Simulation summary

Q: What does PBEsol give for Mn3GaN [Pm-3m, No. 221]?
A: The lattice constant a is 3.723 Å.
In the lab, it shows a = 3.903 Å (perovskite type, powder, 293 K).

Task: estimate the r2SCAN result for W2Ir9Ni [P4/mmm].
Answer: lattice constant a 3.849 Å and lattice constant c 11.48 Å

Q: What does HSE06 give for Li2MnF5 [P-1, No. 2]?
A: The lattice constant a is 10.04 Å, the lattice constant b is 4.931 Å and the lattice constant c is 7.472 Å.

Q: What does r2SCAN give for Ti substituting for Nb (12-fold site) in Nb2B3 [C2/c] (1 in 20)?
A: The lattice constant a is 3.304 Å, the lattice constant b is 19.47 Å, the lattice constant c is 3.124 Å, the mean distance from the doped site to its 12 nearest neighbours is 2.430 Å and the change in volume per atom is -0.373 %.

Q: What does HSE06+D3 give for Bi6Se4S2Te3 [P-1, No. 2]?
A: The lattice constant a is 7.261 Å, the lattice constant b is 7.263 Å, the lattice constant c is 10.28 Å, the density is 7.338 g/cm³, the mean distance to the nearest neighbour is 2.857 Å and the mean distance from Bi to its 6 nearest neighbours is 3.018 Å.

Q: What does r2SCAN give for Br_{Te} in stannite Cu2ZnSiTe4 (1 out of 16)?
A: The lattice constant a is 5.983 Å, the lattice constant c is 11.95 Å, the mean distance from the doped site to its 4 nearest neighbours is 2.699 Å and the change in volume per atom is 0.539 %.

Q: What does PBEsol give for Mo_{Zr} (16-fold site) in Zr2CoGa [P2_1/m, No. 11] (1 out of 16)?
A: The lattice constant a is 5.444 Å, the lattice constant b is 4.078 Å, the lattice constant c is 6.637 Å, the mean distance from the doped site to its 2 nearest neighbours is 2.446 Å and the change in volume per atom is -3.123 %.

Q: What does r2SCAN give for HfPd2In [P4/mmm, No. 123]?
A: The lattice constant a is 3.366 Å and the lattice constant c is 6.390 Å.

Q: What does r2SCAN give for Nb6MoRu [I4/mmm, No. 139]?
A: The lattice constant a is 4.569 Å, the lattice constant c is 13.07 Å, the density is 9.187 g/cm³, the mean distance to the nearest neighbour is 2.791 Å and the shortest distance between two atoms is 2.780 Å.

Task: estimate the r2SCAN result for Cu3Ag [C2/m, No. 12].
Answer: lattice constant a 5.311 Å, lattice constant b 7.407 Å, lattice constant c 3.719 Å, density 9.551 g/cm³, mean distance to the nearest neighbour 2.622 Å and mean distance from Ag to its 12 nearest neighbours 2.638 Å

Task: estimate the rVV10 result for HfS3 [P2_1/m, No. 11].
Answer: lattice constant a 5.150 Å, lattice constant b 3.640 Å, lattice constant c 9.037 Å and β of the conventional cell 96.99 °
When it is measured, a = 5.114, b = 3.608, c = 8.974 Å (monoclinic ZrSe3-type, powder XRD, on the paper's own axes).

Task: estimate the r2SCAN result for Sc3RuCoGa4 [P3, No. 143].
Answer: lattice constant a 7.233 Å and lattice constant c 3.238 Å

Q: What does HSE06 give for Ti_{Ca} in orthorhombic perovskite CaZrO3 (1 out of 8)?
A: The lattice constant a is 5.720 Å, the lattice constant b is 7.997 Å, the lattice constant c is 5.567 Å, the mean distance from the doped site to its 8 nearest neighbours is 2.577 Å and the change in volume per atom is -0.895 %.

Task: estimate the r2SCAN result for ZrCu9In2 [R-3m, No. 166].
Answer: lattice constant a 4.908 Å and lattice constant c 24.18 Å

Q: What does r2SCAN give for MgYPd2 [P4/mmm]?
A: The lattice constant a is 3.383 Å, the lattice constant c is 6.531 Å, the density is 7.245 g/cm³, the mean distance to the nearest neighbour is 2.854 Å and the shortest distance between two atoms is 2.810 Å.

Q: What does r2SCAN give for Sc3AsSe2 [C2/m, No. 12]?
A: The lattice constant a is 6.699 Å, the lattice constant b is 11.61 Å, the lattice constant c is 6.735 Å, the density is 4.944 g/cm³, the mean distance to the nearest neighbour is 2.694 Å and the β of the conventional cell is 109.4 °.

Q: What does r2SCAN give for Ga_{Ge} (site 2 of 2) in La8SiGe5 [I-4, No. 82] (1 out of 10)?
A: The lattice constant a is 9.396 Å, the lattice constant c is 9.379 Å, the mean distance from the doped site to its 8 nearest neighbours is 3.284 Å and the change in volume per atom is 0.020 %.

Task: estimate the HSE06 result for S_{Cl} in K4H3Cl [Cmmm, No. 65] (1 out of 8).
Answer: lattice constant a 8.393 Å, lattice constant b 11.84 Å, lattice constant c 4.153 Å, mean distance from the doped site to its 6 nearest neighbours 3.110 Å and change in volume per atom 0.357 %

Q: What does r2SCAN give for Al substituting for Co in Ti2CoIn [P-1] (1 in 6)?
A: The lattice constant a is 3.126 Å, the lattice constant b is 6.490 Å, the lattice constant c is 6.904 Å, the mean distance from the doped site to its 9 nearest neighbours is 2.651 Å and the change in volume per atom is 1.682 %.

Q: What does r2SCAN+D3(BJ) give for Se18S8I [C2, No. 5] (intermediate pair)?
A: The lattice constant a is 20.33 Å, the lattice constant b is 14.09 Å, the lattice constant c is 12.36 Å and the shortest distance between the two I atoms is 4.882 Å.

Task: estimate the r2SCAN result for Nb_{Ti} (site 5 of 5) in Ti5Ga11 [P4mm, No. 99] (20% Nb substitution).
Answer: lattice constant a 3.858 Å, lattice constant c 16.60 Å, mean distance from the doped site to its 12 nearest neighbours 2.845 Å and change in volume per atom 0.324 %

Q: What does r2SCAN give for CdGa2Se2Te2 [P1, No. 1]?
A: The lattice constant a is 5.988 Å, the lattice constant b is 6.057 Å and the lattice constant c is 7.009 Å.

Q: What does r2SCAN give for Hf5C4N [C2/m, No. 12]?
A: The lattice constant a is 10.83 Å, the lattice constant b is 3.268 Å and the lattice constant c is 8.000 Å.

Task: estimate the r2SCAN result for Sr_{K} in KCaClBr2 [Cmcm, No. 63] (1 out of 6).
Answer: lattice constant a 4.264 Å, lattice constant b 13.90 Å, lattice constant c 10.17 Å, mean distance from the doped site to its 8 nearest neighbours 3.221 Å and change in volume per atom -1.721 %